Computed values

formula & space group & case & functional & theoretical energy gap [eV] & measured \\
\hline
Co2LiSn & Fm-3m & - & rMS-RPBEl & 0.00 & - \\
zinc blende MnN & - & - & SCAN & 0.30 & - \\
TaZn2Sb & I-4m2 & - & HSE06 & 0.00 & - \\
trigonal CdHg$_3$Zn$_2$Te$_6$ & P3m1 & - & HSE06 & 0.69 & - \\
rhombohedral CdPbS$_2$ & R3m & - & r2SCAN+SOC & 1.08 & - \\
MgTa2O6 & P42/mnm & +1.5% biaxial strain in the (001) plane & RS-DDH & 4.84 & MgTa2O6 (P42/mnm): optical gap 4.28 eV (at an unstated temperature, from the absorption edge in transmission, on a single crystal) \\
cubic ZrWNb$_2$ & Fm$\bar{3}$m & fixed ZrWMo$_2$ cell & HSE06 & 0.00 & - \\
tetragonal Mn$_4$Al$_3$Si & P4/mmm & (001) in-plane biaxial strain of +2.25%, no out-of-plane cell relaxation & PBEsol+DMFT & 0.00 & - \\
NaHgSb & P4/nmm & - & HSE06 & 0.00 & - \\
rhombohedral Pb$_2$Zn$_3$S$_2$Se$_3$ & R3m & fixed Hg$_2$Zn$_3$S$_2$Se$_3$ cell & PBE0 & 1.84 & - \\
monoclinic C$_2$BiO$_3$ & C2/m & - & rVV10 & 2.11 & - \\
orthorhombic TiIr & Pmma & - & LDA & 0.00 & TiIr (phase not stated): band gap 0 eV (a metal, no gap) \\
tetragonal Ti$_3$PdAg$_2$ & P4/mmm & - & PBEsol & 0.00 & - \\
trigonal TeP$_2$O$_6$F$_2$ & P$\bar{3}$ & (0001) plane strained biaxially by +1% & HSE06+D3 & 5.05 & - \\
chalcopyrite MgSiAs$_2$ & I$\bar{4}$2d & (001) plane strained biaxially by -1.5% & HSE06 & 1.96 & unstrained MgSiAs2 (I-42d): band gap 1.83 eV \\
tetragonal Fe$_6$AlGe & P4/mmm & - & vdW-DF-cx+SOC & 0.00 & - \\